First-principles data

- LiOsCa2O6 (space group Fm-3m): PBE (remark: without LO-TO splitting) highest phonon wavenumber at q = 0 (without LO–TO splitting) 810 cm⁻¹
- CdHgSe3Zn (space group #44): PET-OMat-S (machine-learned potential) (remark: without LO-TO splitting) highest phonon wavenumber at q = 0 (without LO–TO splitting) 192 cm⁻¹
- ScCu2InO4 (space group P-3m1): MACE-MPA-0 (machine-learned potential) (remark: without LO-TO splitting) highest phonon wavenumber at q = 0 (without LO–TO splitting) 679 cm⁻¹
- MgCdPI (space group P3m1), +0.5% biaxial strain in the (0001) plane: LDA (remark: without LO-TO splitting) highest phonon wavenumber at q = 0 (without LO–TO splitting) 399 cm⁻¹
- hexagonal Na3Sb (space group #194), ε_biax = -1.5% in the (0001) plane: r2SCAN (remark: without LO-TO splitting) highest phonon wavenumber at q = 0 (without LO–TO splitting) 208 cm⁻¹
- Ni6Pd (space group #71): PET-OMat-S (machine-learned potential) (remark: without LO-TO splitting) highest phonon wavenumber at q = 0 (without LO–TO splitting) 270 cm⁻¹
- wurtzite BP (space group P63mc), +3% uniaxial strain along [11-20]: MACE-MPA-0 (machine-learned potential) (remark: without LO-TO splitting) highest phonon wavenumber at q = 0 (without LO–TO splitting) 503 cm⁻¹ [experiment: unstrained BP (zinc blende, F-43m): highest zone-centre phonon 794 cm⁻¹ (300 K, Raman scattering)]
- BaO3Ta (space group #221), (111) plane strained biaxially by +3%, remaining dimensions unchanged: PET-OMAD-S (machine-learned potential) (remark: without LO-TO splitting) highest phonon wavenumber at q = 0 (without LO–TO splitting) 485 cm⁻¹